First-principles data

Within rev-vdW-DF2, Cs2GeCl6 (Fm-3m) is found to have a net magnetization of 0.00 μB per atom.
Within r²SCAN, Na2GeS3 (Cmc21, no. 36) is found to have a ΔEf of -0.98 eV/atom.
HfKCsCl6 (P-43m, no. 215) was studied in r²SCAN, where its mean atomic volume equals 30.1 Å^3/atom.
Na3YB2O6 (Pnma, no. 62) was studied in r²SCAN, where its mean atomic volume equals 12.1 Å^3/atom. Experiment gives Na3YB2O6 (P21/c) a volume of 12.17 Å³/atom (diffraction).
Within r2SCAN+D4, SbSiTe3 (R-3, no. 148) is found to have a calculated Kane parameter Ep for the transition across the lowest direct bandgap of 0.85 eV and a calculated absorption onset relative to the band gap of 0.29 eV.
Within PBEsol, fully quasi-harmonic, Al2LaSi2 (P-3m1, no. 164) is found to have a PBEsol orientation-averaged coefficient of linear thermal expansion α at room temperature in the full quasiharmonic approximation of 10.3 ppm/°C.
Cs2PoO3 (P21/c) was studied in an optimally tuned hybrid (PBE-based, with a spin-orbit correction), where its offset of the lowest direct gap above the band gap, calculated with the optimally tuned hybrid equals 0.00 eV.
Within Pollmann-Büttner model on r2SCAN+rVV10, with the ions' screening, PbI2 (plumbous iodide) (Pnma, no. 62) is found to have a direct-exciton EB with ionic screening included of 0.0468 eV and a radius of the direct exciton with lattice screening of 10.2 Å.
NaBa2IO6 (Fm-3m) was studied in r²SCAN, where its mean atomic volume equals 14.5 Å^3/atom.
Within a calculation of effective masses (r2SCAN on HSE06+D3's structure, without spin-orbit coupling), GaPSe3 (R-3) is found to have a smallest principal effective mass of holes of 0.53 m_0, a hole effective mass in the heaviest direction of 4.53 m_0, a splitting between the top two valence bands at the VBM of 0.50 eV, a smallest vertical gap to the next band up among states near the conduction band edge of 0.06 eV, a smallest separation ΔE_min to the next band for near-edge hole states of 0.36 eV and an absolute CBM offset between spin channels of 0.00 eV.
NaRbSe (P4/nmm, no. 129) was studied in r2SCAN+rVV10, where its net magnetization equals 0.00 μB per atom.
Within r2SCAN+rVV10, BaSb2Te4 (P4/mmm, no. 123) is found to have a mean atomic volume of 34.6 Å^3/atom.
AuKS (Cmcm, no. 63) was studied in r²SCAN (remark: without LO-TO splitting), where its top zone-centre optical mode equals 325 cm^-1.
Pb2RaF6 (Immm, no. 71) was studied in r2SCAN+rVV10, where its density ρ equals 7.57 g/cm^3, its energy above the convex hull of competing phases equals 21 meV atom⁻¹ and its atomisation energy per atom equals 4.54 eV/atom.
Al3CdSr2 (R-3m, no. 166) was studied in r²SCAN, where its density ρ equals 4.17 g/cm^3, its energy above the convex hull of competing phases equals 47 meV atom⁻¹, its atomisation energy per atom equals 2.85 eV/atom and its total DOS at the Fermi energy equals 0.49 per eV per atom.
copper(II) aluminate spinel was studied in r²SCAN (remark: the magnetic order is undecided), where its net magnetization equals 0.00 μB per atom.